First-principles data

[phonons alone in PBEsol, with the spins held in order, at 300 K] MnAs2 (space group Pnnm): electron-phonon resistivity ρe-ph at T = 300 K = 135.24 μΩ-cm, phonon-limited electron mean free path at 300 K = 2.8 nm
[phonons alone in PBEsol, with the spins held in order, at 300 K] Heusler Rh2MnSn (space group Fm-3m): electron-phonon resistivity ρe-ph at T = 300 K = 14.16 μΩ-cm, phonon-limited electron mean free path at 300 K = 13.2 nm
[phonons alone in PBEsol, with the spins held in order, at 300 K] Fe6GeSi (space group Fm-3m): electron-phonon resistivity ρe-ph at T = 300 K = 27.49 μΩ-cm, phonon-limited electron mean free path at 300 K = 13.7 nm
[phonons alone in PBEsol, with the spins held in order, at 300 K] D03 AlFe3: electron-phonon resistivity ρe-ph at T = 300 K = 15.96 μΩ-cm, phonon-limited electron mean free path at 300 K = 10.5 nm; vs experiment: resistivity 80 μΩ cm
[phonons alone in PBEsol, with the spins held in order, at 300 K] FeMn2B4 (space group Immm): electron-phonon resistivity ρe-ph at T = 300 K = 69.39 μΩ-cm, phonon-limited electron mean free path at 300 K = 1.7 nm
[phonons alone in PBEsol, with the spins held in order, at 300 K] AuFe3N (space group Pm-3m): electron-phonon resistivity ρe-ph at T = 300 K = 32.95 μΩ-cm, phonon-limited electron mean free path at 300 K = 9.2 nm
[phonons alone in PBEsol, with the spins held in order, at 300 K] Heusler GaFeCo2: electron-phonon resistivity ρe-ph at T = 300 K = 6.09 μΩ-cm, phonon-limited electron mean free path at 300 K = 22.1 nm; vs experiment: resistivity 20 μΩ cm (polycrystal, 295 K, DC four-terminal)
[phonons alone in PBEsol, with the spins held in order, at 300 K] NbMnCo2 (space group Fm-3m): electron-phonon resistivity ρe-ph at T = 300 K = 15.73 μΩ-cm, phonon-limited electron mean free path at 300 K = 13.6 nm
[phonons alone in PBEsol, with the spins held in order, at 300 K] ZnRh2Fe (space group Fm-3m): electron-phonon resistivity ρe-ph at T = 300 K = 7.79 μΩ-cm, phonon-limited electron mean free path at 300 K = 21.4 nm
[phonons alone in PBEsol, with the spins held in order, at 300 K] L10 PdNi: electron-phonon resistivity ρe-ph at T = 300 K = 2.86 μΩ-cm, phonon-limited electron mean free path at 300 K = 49.9 nm